Computed values

* YCo2In (P63/mmc): DFT (PBEsol) energy of formation -0.07 eV/atom
* CsRbSn2O3 (R-3m): r2SCAN-L mean electron mass 0.33 m_e
* ε-SnAg₃: r2SCAN-L volume 19.3 Å³/atom; vs measured: volume = 18.49 Å³/atom (diffraction)
* Co₃Ni₂Mn (C2/m): HSE06 hybrid DFT (remark: doubtful: it includes the strain energy of another functional's geometry) energy of formation -0.05 eV/atom